| Crystal | Space group | System | Functional | Remark | Result | lab value |
|---|---|---|---|---|---|---|
| AlGaSSe | P3m1 | +1.2% biaxial strain in the (0001) plane | PBE+D3(BJ) | - | lowest zone-center optical phonon frequency (negative if imaginary) 25.21 1/cm; ⟨ε_∞⟩ 6.712; long-wavelength index of refraction (isotropic average) 2.591 | - |
| Ga2AlN3 | Cmc21 | -2.4% biaxial strain in the (001) plane, other dimensions held | GLLB-SC | - | direction-averaged hole mass m_h (harmonic mean) 0.754 mₑ | - |
| N4Sc3Ti | Pm-3m | +3% uniaxial strain along [111] | PBEsol | - | strain energy 12.54 meV atom⁻¹; uniaxial normal stress (compression negative) 12.74 GPa | - |
| SnSSe | Cc | -0.8% uniaxial strain along [010] | MACE-MPA-0 (machine-learned potential) | - | atomic volume 31.1 Å^3/atom | - |
| GeIr2Si | P4/mmm | - | PBEsol | - | calculated bandgap 0.00 eV | - |
| Ba4Mn3MoO12 | Im-3m | - | PBE+U | - | heat of formation -2.55 eV/atom | - |
| CuZr | Cm | - | MACE-MPA-0 (machine-learned potential) | - | atomic volume 17.8 Å^3/atom | - |
| C2Rh6S2Sc | Pm | - | PBEsol | - | calculated bandgap 0.00 eV | - |
| C3GeSi3Sn | P3m1 | +1.5% biaxial strain in the (10-10) plane, other dimensions held | GFN1-xTB (tight binding) | - | calculated bandgap 0.00 eV | - |
| Sn2Ge2S3Te | - | sheet | LDA | doubtful | electron affinity 4.51 eV | - |
| LiAuS2 | Pnnm | - | PBEsol | - | transverse elastic wave velocity in the polycrystal 1.340 km s⁻¹; Debye temperature from elastic constants 169.3 K | - |
| AsIn2Sb | P3m1 | - | MS2 | - | calculated bandgap 0.00 eV | InAs0.50Sb0.50 (alloy, zinc blende, F-43m): band gap 0.11 eV (film, 5 K, magneto-infrared transmission) |
| MgO3Zn2 | Imm2 | - | PBE | - | lattice parameter a 3.278 Å; lattice parameter b 9.799 Å; lattice parameter c 4.599 Å; crystal density 4.566 g cm⁻³; avg. NN distance r_NN 1.991 Å | - |
| NbReS2Se2 | P-6m2 | +3% biaxial strain in the (0001) plane, other dimensions held | r²SCAN+rVV10 | - | density of states within about 0.2 eV of the Fermi energy 0.671 states/eV per atom | - |
| Al2In3P5 | Imm2 | - | PBEsol | - | lowest zone-center optical phonon frequency (negative if imaginary) 58.25 1/cm; ⟨ε_∞⟩ 9.796; long-wavelength index of refraction (isotropic average) 3.130 | - |
| GeBiSbTe4 | R3m | - | rVV10 | - | atomic volume 32.7 Å^3/atom | - |
| Cr2MoSi6 | C222 | -0.5% biaxial strain in the (010) plane | PBEsol | - | lattice parameter a 4.449 Å; lattice parameter b 7.720 Å; lattice parameter c 6.373 Å; crystal density 5.589 g cm⁻³; avg. NN distance r_NN 2.459 Å; minimum first-shell distance around Cr 2.437 Å | - |
| CIn2KP | P4mm | -2.25% biaxial strain in the (110) plane, other dimensions held | r²SCAN | - | avg. NN distance r_NN 2.471 Å; minimum first-shell distance around P 2.694 Å; first-shell P bond distance (max.) 2.694 Å | - |
| F2HY | P4/mmm | - | SevenNet-l3i5 (machine-learned potential) | without LO-TO splitting | top zone-centre optical mode 1589 1/cm | - |
| AlInO3 | P63/mmc | - | PBEsol | without LO-TO splitting | top zone-centre optical mode 760 1/cm | - |
| C2SiTaTi2 | P63mc | +2.25% biaxial strain in the (0001) plane | PBEsol | - | calculated bandgap 0.00 eV | - |
| AlAs6Ga5 | P3m1 | - | PET-OMat-S (machine-learned potential) | - | G_VRH 38.91 GPa; aggregate Young's modulus Y (VRH) 96.10 GPa; elastic stiffness constant C11 118.7 GPa; elastic stiffness constant C12 35.20 GPa; elastic stiffness constant C13 27.47 GPa; elastic stiffness constant C33 125.9 GPa | - |
| C | Fd-3m | - | HSE06 | - | calculated bandgap 5.85 eV | band gap 5.47 eV (diamond) |
| KLaHf2S6 | P4/mmm | - | revPBE | - | lowest zone-center optical phonon frequency (negative if imaginary) -97.99 1/cm | - |
| C2Ge2Si3Zr | Cmm2 | at 5 GPa | PET-OMat-S (machine-learned potential) | - | atomic volume 15.8 Å^3/atom | - |
| Al3InSb2As2 | Pmm2 | - | SCAN | - | electron effective mass m* 0.11 mₑ | - |
| Ge3MoSi3W2 | Cm | -0.75% biaxial strain in the (001) plane | PBE | - | density of states within about 0.2 eV of the Fermi energy 0.152 states/eV per atom; strain energy 2.464 meV atom⁻¹; mean in-plane normal stress in the tension-positive convention -3.510 GPa | - |
| Cd3Ge2N6Si | C2/m | - | r²SCAN | - | atomic volume 10.7 Å^3/atom | - |
| FeMnNi9Pt | P3m1 | - | optB88-vdW | - | magnetization M 0.99 Bohr magnetons per atom | - |
| C6Hf5Nb | C2/m | -1% biaxial strain in the (001) plane | PBE | - | calculated bandgap 0.00 eV | - |
| Cl3CsTl | Fm-3m | +1% uniaxial strain along [110] | LDA | doubtful | direction-averaged hole mass m_h (harmonic mean) 0.578 mₑ | - |
| FeMo2 | Fmmm | +3% uniaxial strain along [001] | vdW-DF-C09 | - | calculated bandgap 0.00 eV | - |